## Pb5ZnS4Se2 (space group Amm2)
rev-vdW-DF2 results
density of states within about 0.4 eV of the Fermi level: 0.116 states/eV per atom

## Pd₃PtGe₂Si₂ (space group Pm)
optB88-vdW results
density of states within about 0.2 eV of the Fermi level: 0.260 states/eV per atom

## TaTi₃ZrN₅ (space group I4mm)
DFT-PBE results
volume: 10.4 Å³ per atom

## PbCP₂H₅I₃ (space group Amm2)
DFT-PBE results
hole mass (harmonic mean over directions): 0.765 m_e

## ordered Nb₀.₅Ta₀.₅C (space group P4/mmm)
r²SCAN+rVV10 results
formation energy: -0.73 eV per atom

## GaIn₄Sb₃N₂ (space group Imm2)
PBE+D3(BJ) results
calculated band gap: 0.00 eV

## ordered Cd₀.₅Zn₀.₅S (space group P3m1), in the CdZnSe₂ lattice
Stillinger-Weber (force field) results
remark: without LO-TO splitting
highest zone-center phonon: 393 cm⁻¹

## Au
DFT-PBEsol results
bulk modulus: 177 GPa
expt.: bulk modulus 167 GPa (fcc, ultrasonic)

## CuPt-ordered In₀.₅Ga₀.₅P (space group R3m), pressurized to 1.5 GPa
GW (G0W0 from PBE) results
calculated band gap: 1.58 eV
expt.: In0.5Ga0.5P (CuPt-ordered, R3m) at ambient pressure: band gap 1.85 eV (298 K, ordered alloy, smallest gap observed)

## GaIn₂Sb₃ (space group P3m1)
PET-MAD-S 1.6 (machine-learned potential) results
shear modulus (Hill average): 23.30 GPa
Young's modulus (Hill average): 59.47 GPa
elastic constant C11: 78.70 GPa
elastic constant C12: 27.96 GPa
elastic constant C13: 24.52 GPa
elastic constant C33: 87.11 GPa

## CrPI (space group P-6m2), in the MoPI lattice
optB88-vdW results
magnetic moment: 0.99 μB per atom

## NaAgO (space group P4/mmm)
SevenNet-0 (machine-learned potential) results
formation energy: -0.76 eV per atom